{"compound": "ordered GaSe0.5S0.5", "space_group": "R3m, #160", "method": "hybrid DFT (HSE06)", "computed width of the largest electronic gap close to E_F [eV]": 1.927, "computed E_LUMO − E_HOMO [eV]": 1.927}
{"compound": "GdSc2InO6", "space_group": "P-3m1, #164", "method": "DFT (r2SCAN)", "remark": "doubtful: it includes the strain energy of another functional's geometry", "GdScO3–ScInO3 mixing energy (P-3m1 endmembers as reference) [meV atom⁻¹]": 13.85}
{"compound": "WSe2", "system": "two-dimensional (2D) nanosheet", "method": "DFT (r2SCAN)", "remark": "doubtful", "work function Φ [eV]": 5.10}
{"compound": "SnGeSe2S2", "system": "two-dimensional (2D) nanosheet", "method": "LAK", "EA [eV]": 5.44}
{"compound": "Sc3AlIn2N6", "space_group": "C2/m, #12", "method": "mBJ", "electron effective mass m* [m₀]": 0.61}
{"compound": "ordered HgS0.5Se0.5", "space_group": "P3m1, #156", "system": "(11-20)-oriented surface, 8.5-Å-thick slab", "method": "DFT (PBE)", "EA [eV]": 4.59}
{"compound": "2H-WS2", "space_group": "P63/mmc", "system": "sheet, 1 layer", "method": "HSE06@PBE", "computed min. direct gap [eV]": 2.427, "experiment": "WS2 (P63/mmc): smallest direct gap 1.97 eV (roughly, as the A exciton's energy, at an unstated temperature, by spectroscopic ellipsometry, on exfoliated multilayer flakes)"}
{"compound": "NaCl-type SnAs", "system": "(001)-oriented surface, 17.2-Å-thick slab", "method": "DFT (PBE)", "remark": "doubtful: it includes the strain energy of another functional's geometry", "surface energy σ [J m⁻²]": 0.31}
{"compound": "Ti2MoAl", "space_group": "Fm-3m", "system": "(110) surface, 4.4 Å film", "method": "DFT-LDA", "surface energy σ [J m⁻²]": 2.46}
{"compound": "MoSi", "space_group": "P213", "system": "Ga substituting for Si, 6.25% Ga", "method": "DFT (r2SCAN)", "remark": "doubtful: the average over energy may be far from the value at the Fermi level itself, and can even change the other way", "density of electronic states g(E) within roughly 0.4 eV on either side of the Fermi level [states/eV per atom]": 0.610}
{"compound": "SbVC2", "space_group": "R3m", "system": "sheet, 3 layers", "method": "DFT-LDA", "remark": "doubtful", "ionization potential (IP) [eV]": 5.90}
{"compound": "fcc NiH", "system": "(001)-oriented surface, 7.4-Å-thick slab", "method": "MACE-MPA-0 (machine-learned potential)", "surface energy σ [J m⁻²]": 2.46}
{"compound": "ordered Sn0.5Ge0.5", "space_group": "F-43m, #216", "method": "GFN1-xTB (tight binding)", "Voigt–Reuss–Hill shear modulus [GPa]": 22.42, "Young's modulus E in the Hill approximation [GPa]": 60.33, "stiffness matrix element C11 [GPa]": 86.25, "stiffness matrix element C12 [GPa]": 54.39, "stiffness matrix element C44 [GPa]": 28.19, "VRH Poisson's ratio": 0.345}
{"compound": "ordered InSb0.25As0.75", "space_group": "Cm, #8", "method": "PET-MAD-S 1.6 (machine-learned potential)", "E_form [eV per atom]": -0.33}
{"compound": "ZnZrO3", "space_group": "R3c, #161", "system": "(11-20)-oriented surface, 7.9-Å-thick slab", "method": "rigid-ion Morse (force field)", "surface energy σ [J m⁻²]": 2.17}
{"compound": "In4GaAs2Sb3", "space_group": "R3m, #160", "system": "(11-20)-oriented surface, 6.7-Å-thick slab", "method": "DFT (r2SCAN)", "computed bandgap [eV]": 0.42}
{"compound": "LiTiO2", "system": "film, in (001) orientation,, thickness ≈ 8 Å, In substituted for the outermost Ti", "method": "WC", "work function Φ [eV]": 3.49}
{"compound": "Mg2Sb2SeS5", "system": "sheet", "method": "DFT (r2SCAN)", "remark": "doubtful: it includes the strain energy of another functional's geometry", "mixing enthalpy ΔH_mix with respect to MgSbSe3 and MgSbS3 in the same 2D structure [meV atom⁻¹]": 0.639}
{"compound": "In2PSb", "space_group": "P3m1", "method": "DFT (PBEsol)", "wavenumber of the lowest-lying optical phonon at the Brillouin zone centre (negative if imaginary) [cm-1]": 34.85}
{"compound": "ordered PbS0.5Se0.5", "space_group": "R-3m, #166", "system": "P dopant on a S site, P doping level: 25%", "method": "hybrid DFT (HSE06)", "computed width of the largest electronic gap close to E_F [eV]": 0.226, "computed E_LUMO − E_HOMO [eV]": 0.000, "experiment": "undoped PbS0.5Se0.5 (alloy, Fm-3m): band gap 0.33 eV (300 K)"}
{"compound": "CoCuGaAs", "space_group": "Pmn21, #31", "system": "(010)-oriented surface, 11.5-Å-thick slab", "method": "DFT (PBEsol)", "work function Φ [eV]": 4.51}
{"compound": "ordered In0.5Ga1.5O3", "space_group": "Cm, #8", "system": "neutral vacancy on the O sublattice (site 2 of 6), 30-atom simulation cell", "method": "DFT (r2SCAN)", "computed width of the largest electronic gap close to E_F [eV]": 2.615, "computed E_LUMO − E_HOMO [eV]": 2.615, "experiment": "In0.5Ga1.5O3 (alloy): band gap 4.55 eV (film)"}
{"compound": "half-Heusler LiMgAs", "method": "HSE06@PBE", "computed bandgap [eV]": 1.97}
{"compound": "CaZrSi2", "system": "film, in (010) orientation,, thickness ≈ 8 Å, indices referred to the ordered cell, Ba substituted for the outermost Ca", "method": "DFT (PBE)", "work function Φ [eV]": 2.84}